DFT results

Formula; Symmetry; Theory; Result; lab value
monoclinic dimercury sulfate; #13; HSE; cell volume per atom 17.7 A^3/atom; volume = 16.59 Å³/atom (295 K, diffraction)
rhombohedral K3B6O10Br; #160; HSE06+D3; cell volume per atom 12.8 A^3/atom; volume = 13.08 Å³/atom (293 K, diffraction)
rhombohedral dithallium oxide; #166; vdW-DF2; cell volume per atom 27.6 A^3/atom; volume = 22.51 Å³/atom (diffraction)
monoclinic BaSm2Ti4O12; #6; revPBE; cell volume per atom 12.9 A^3/atom; -
rhombohedral Na3Sn2ClF6; #167; BLYP; cell volume per atom 19.5 A^3/atom; -
orthorhombic caesium tetrachlorocuprate; #62; r²SCAN; calculated electronic band gap 0.87 eV; -
chalcopyrite AgInS2; I-42d; r2SCAN+D3; formation enthalpy -0.56 eV per atom; -
cubic double perovskite strontium aluminum niobate; -; revPBE; lattice parameter along the a axis 7.900 Å; a = 7.786 Å (experimental cell edge)